Computed values

formula & symmetry & case & method & remark & result & experiment \\
\hline
D019 Fe$_3$Sn & P6$_3$/mmc & - & WC & - & DOS within ~0.4 eV of E$_F$ 0.760 states/eV per atom; DOS spin polarization near E$_F$ -16.63 %; maximum site-projected spin moment 2.270 Bohr magnetons & ordered moment 2.27 μB (single crystal, for Fe, 2 K, SQUID saturation magnetisation per Fe) \\
Nb$_2$PtAl$_3$ & P6$_3$/mmc & - & MS-PBEl & - & DOS within ~0.4 eV of E$_F$ 0.391 states/eV per atom & - \\
Nb$_3$Ru$_4$Cu & I4/mmm & $\mathrm{Cu_{Nb}}^{0}$ defect (14-fold site), 32-atom supercell & hybrid DFT (HSE06) & - & DOS within ~0.4 eV of E$_F$ 0.277 states/eV per atom & - \\
YAl$_4$Sn & F$\bar{4}$3m & $\mathrm{V_{Sn}}^{0}$ defect, 48-atom supercell & r2SCAN+SOC & - & DOS within ~0.4 eV of E$_F$ 0.565 states/eV per atom & - \\
B2 FeAl & - & $\mathrm{Mo_{Al}}$ defect, 1 out of 16 & DFT (r2SCAN) & doubtful & DOS within ~0.4 eV of E$_F$ 0.732 states/eV per atom; DOS spin polarization near E$_F$ -35.27 %; net μ$_{spin}$ per cell 6.707 Bohr magnetons; maximum site-projected spin moment 1.745 Bohr magnetons & - \\
Mn$_2$Ni$_5$Si & Pbam & $\mathrm{Fe_{Mn}}$ defect, 1 out of 8 & DFT (PBEsol) & - & DOS within ~0.4 eV of E$_F$ 0.699 states/eV per atom; DOS spin polarization near E$_F$ -26.17 %; net μ$_{spin}$ per cell 36.8 Bohr magnetons; maximum site-projected spin moment 3.272 Bohr magnetons & - \\
pyrite-type RuO$_2$ & - & $\mathrm{Sb_{Ru}}$ defect, 1 out of 8 & hybrid DFT (HSE06) & - & DOS within ~0.4 eV of E$_F$ 0.319 states/eV per atom & - \\
Ir2CuPd & F222 & - & hybrid DFT (HSE06) & - & DOS within ~0.4 eV of E$_F$ 0.565 states/eV per atom & - \\
ZrPd$_2$Si$_2$ & Cmc2$_1$ & - & r2SCAN-L & - & DOS within ~0.4 eV of E$_F$ 0.412 states/eV per atom & - \\
Sn$_7$GeSi$_6$ & R3m & $\mathrm{Pb_{Sn}}$ defect (site 6 of 7), 1 out of 21 & AM05 & - & DOS within ~0.4 eV of E$_F$ 0.176 states/eV per atom & - \\
TaNb$_{14}$Sn & P4/mmm & $\mathrm{V_{Nb}}^{0}$ defect (site 4 of 5), 32-atom supercell & hybrid DFT (HSE06) & - & DOS within ~0.4 eV of E$_F$ 0.823 states/eV per atom & - \\
CeNiB$_4$ & I4/mmm & $\mathrm{V_{Ce}}^{0}$ defect (21-fold site), 24-atom supercell & DFT (r2SCAN) & - & DOS within ~0.4 eV of E$_F$ 0.952 states/eV per atom & - \\
BaZn2Ga6 & P4/mmm & Al substituting for Ga (10-fold site), 1 in 24 & r2SCAN+SOC & doubtful & DOS within ~0.4 eV of E$_F$ 0.317 states/eV per atom & - \\
Zr$_2$Zn$_3$Al$_3$ & Pmmm & $\mathrm{Zr_{Zn}}^{0}$ defect (next to 4 Al, 4 Zn and 4 Zr), 32-atom supercell & hybrid DFT (HSE06) & - & DOS within ~0.4 eV of E$_F$ 0.295 states/eV per atom & - \\
TiNbS$_4$ & P2/m & - & GFN1-xTB (tight binding) & doubtful: it relaxed to a cell whose proportions differ from the given one's by over 8% & DOS within ~0.4 eV of E$_F$ 1.125 states/eV per atom; ΔE$_{mix}$ vs. P$\bar{3}$m1 TiS$_2$ and P$\bar{3}$m1 NbS$_2$ 18.37 meV/atom & - \\
NbPt2 & Immm & In substituting for Pt, 1 in 18 & DFT (PBEsol) & - & DOS within ~0.4 eV of E$_F$ 0.529 states/eV per atom & - \\
VS & P$\bar{6}$m2 & $\mathrm{In_{V}}$ defect, 1 out of 18 & r2SCAN+D3(BJ)-ATM+SOC & - & DOS within ~0.4 eV of E$_F$ 0.709 states/eV per atom & - \\
YPdSn & P31m & - & r2SCAN+rVV10 & - & DOS within ~0.4 eV of E$_F$ 0.372 states/eV per atom & - \\
TaPd6Bi & P4/mmm & Pt substituting for Pd (next to 8 Pd and 4 Ta), 1 in 24 & DFT (r2SCAN) & - & DOS within ~0.4 eV of E$_F$ 0.527 states/eV per atom & - \\
D022 VAl$_3$ & - & $\mathrm{Zr_{Al}}$ defect (site 2 of 2), doped with 16.7% zirconium & hybrid DFT (HSE06) & - & DOS within ~0.4 eV of E$_F$ 0.324 states/eV per atom & - \\
YTa2N4 & Cmcm & - & hybrid DFT (HSE06) & - & DOS within ~0.4 eV of E$_F$ 0.113 states/eV per atom & - \\
Zr$_3$Ti$_2$Ir$_3$ & P6$_3$/mcm & $\mathrm{V_{Ir}}^{0}$ defect, 32-atom supercell & r2SCAN+SOC & - & DOS within ~0.4 eV of E$_F$ 0.968 states/eV per atom & - \\
ordered ScSe$_{0.25}$S$_{0.75}$ & P6$_3$/mmc & $\mathrm{V_{Sc}}^{0}$ defect (next to 3 S and 3 Se), 48-atom supercell & hybrid DFT (HSE06) & - & DOS within ~0.4 eV of E$_F$ 0.356 states/eV per atom & - \\
RhNi3Al4 & P4/mmm & - & hybrid DFT (HSE06) & - & DOS within ~0.4 eV of E$_F$ 0.282 states/eV per atom & - \\
Y2Pd6B & P4/mmm & neutral Pd vacancy (12-fold site), 36-atom cell & DFT (PBEsol) & - & DOS within ~0.4 eV of E$_F$ 0.363 states/eV per atom & - \\
Mg$_2$AgGa$_8$ & Cmmm & - & DFT (PBEsol) & - & DOS within ~0.4 eV of E$_F$ 0.356 states/eV per atom & - \\
Ti6Ir7Al16 & Fm-3m & In substituting for Ir (site 2 of 2), 1 in 7 & DFT (PBEsol) & - & DOS within ~0.4 eV of E$_F$ 0.358 states/eV per atom & - \\
L21-TiNi$_2$Al & - & - & vdW-DF2 & - & DOS within ~0.4 eV of E$_F$ 0.831 states/eV per atom & - \\
Co$_6$AlGe & P4/mmm & - & DFT (r2SCAN) & - & DOS within ~0.4 eV of E$_F$ 0.589 states/eV per atom; DOS spin polarization near E$_F$ -45.82 %; maximum site-projected spin moment 1.977 Bohr magnetons & - \\
Zr3W3Al2C4 & P3m1 & neutral W-on-Zr antisite (site 3 of 3), 48-atom cell & DFT (r2SCAN) & - & DOS within ~0.4 eV of E$_F$ 0.408 states/eV per atom & - \\
La2Pd5Zn2 & P4/mmm & - & r2SCAN+SOC & - & DOS within ~0.4 eV of E$_F$ 0.422 states/eV per atom & - \\
Pd3Bi2MnO8 & P-1 & Sb substituting for Bi, 1 in 4 & DFT (PBEsol) & - & DOS within ~0.4 eV of E$_F$ 0.222 states/eV per atom; DOS spin polarization near E$_F$ -38.37 %; net μ$_{spin}$ per cell 5.245 Bohr magnetons; maximum site-projected spin moment 2.359 Bohr magnetons & - \\